Calculated properties

compound & symmetry & case & method & calculated band gap [eV] & measured \\
\hline
O4 Sc1 V1 & P2/c, #13 & under 12 GPa pressure & HSEsol & 3.32 & O4 Sc1 V1 (I41/amd) at ambient pressure: optical gap 3.49 eV (77 K, lowest band of the luminescence excitation spectrum) \\